First-principles data

LiCaPb (P-6m2)
functional: r2SCAN
shear modulus: 26.7 GPa
Young's modulus of elasticity: 62.9 GPa
ν: 0.18
density ρ: 5.45 g/cm^3
bulk modulus −V(∂P/∂V): 32.2 GPa
Ranganathan–Ostoja-Starzewski anisotropy index: 0.05

RbCo2MnBr8 (R-3)
functional: HSE06
maximum absolute site-projected moment within Mn spheres: 4.34 μB
maximum absolute site-projected moment within Co spheres: 2.62 μB
maximum absolute site-projected moment within Br spheres: 0.14 μB

TaMnRuAl (F-43m, No. 216)
functional: r2SCAN
formation energy: -0.44 eV per atom

Heusler Co2TaGa
functional: r2SCAN
bulk elastic modulus: 219 GPa

NiRhAsO6 (P-31c, No. 163)
functional: r²SCAN+U
elastic stiffness constant C11: 361 GPa
elastic stiffness constant C12: 149 GPa
elastic stiffness constant C13: 89.6 GPa
elastic stiffness constant C33: 191 GPa
elastic stiffness constant C44: 71.9 GPa
elastic stiffness constant C15: -6.7 GPa

uranyl iodate (P21/c, No. 14)
functional: r2SCAN
electron m* (∥ a): 6.8 m_0
electron mass parallel to the b-axis: 50 m_0

C9H7ClO2 (P21/c)
functional: r²SCAN+rVV10
mean Bader effective charge Q_B of C: 0.19 e
mean Bader effective charge Q_B of H: 0.15 e
mean Bader effective charge Q_B of O: -1.24 e
mean Bader effective charge Q_B of Cl: -0.27 e

CaNiAl9 (P63/mmc)
functional: r2SCAN
CIELAB lightness L*: 87
CIE a*: 1
CIELAB b*: -4
CIELAB chroma C*: 4

CsLi2I3 (P-4m2)
functional: HSE06
calculated E_g (direct): 5.15 eV
calculated electronic band gap E_g with SOC included: 4.82 eV
calculated minimum vertical band gap in the presence of SOC: 4.82 eV

SrMg2ZnF8 (Cmmm, No. 65)
functional: r2SCAN
elastic stiffness constant C11: 189 GPa
elastic stiffness constant C12: 20.7 GPa
elastic stiffness constant C13: 87.3 GPa
elastic stiffness constant C22: 175 GPa
elastic stiffness constant C23: 34.4 GPa
elastic stiffness constant C33: 164 GPa

ordered Ag7Sn0.5Ge0.5 (Amm2, No. 38)
functional: r2SCAN
formation energy: 0.05 eV per atom

Ba8SrAu4 (C2/m, No. 12)
functional: r2SCAN
worst-axis resistivity scaling figure of merit ρ_0 × λ: 55.2 ×10⁻¹⁶ Ω m²
spin polarization P of the electric current: -6 %

Y8As3Se5 (R-3m, No. 166)
functional: r2SCAN
wavelength of the dip in reflectivity: 600 nm
R at the reflectance dip: 5 %

langbeinite-type Cs2Ni2Mo3O12
functional: r²SCAN+U
magnetic moment: 0.00 μB/atom

Cs3ZnH5 (I4/mcm, No. 140)
functional: r2SCAN
bulk elastic modulus: 14 GPa

Zr5Zn4In (P4/mmm, No. 123)
functional: r2SCAN
bulk elastic modulus: 110 GPa

Ag2CrO4 (Fddd)
functional: r2SCAN
mean Bader effective charge Q_B of Ag: 0.80 e
mean Bader effective charge Q_B of Cr: 2.16 e
mean Bader effective charge Q_B of O: -0.94 e

Au2Se (Pn-3m, No. 224)
functional: r²SCAN+rVV10
ΔE(VB1–VB2): 0.00 eV

potassium tetrafluoroargentate(III) (I4/mcm, No. 140)
functional: r2SCAN
slope of E_g versus pressure: -36.0 meV/GPa
calculated volumetric deformation potential of the energy gap: 1.00 eV
calculated a_V (lowest direct gap): 0.52 eV
bulk modulus −V(∂P/∂V): 27.7 GPa

silica (C2/m, No. 12)
functional: r2SCAN
cell volume per atom: 19.8 Å³ per atom
experiment: volume 19.52 Å³/atom (340 K, diffraction)

Fe2Ga (P-62m, No. 189)
functional: r2SCAN
logarithmic volume derivative of the magnetic moment: 0.50
bulk modulus −V(∂P/∂V): 156 GPa

Sr3IrN3 (P63/m, No. 176)
functional: r2SCAN
density of states at the Fermi energy: 0.47 per eV per atom

Sr3Mg4In4 (Immm)
functional: r2SCAN
volume-normalized absorption cross section of a small nanosphere in water (400–700 nm): 16 μm²/μm³
volume-normalized absorption cross section of a small nanosphere in water (700–1350 nm): 6.4 μm²/μm³

V5Fe3 (P4/mmm, No. 123)
functional: r2SCAN
worst-axis resistivity scaling figure of merit ρ_0 × λ: 30.2 ×10⁻¹⁶ Ω m²
spin polarization P of the electric current: 22 %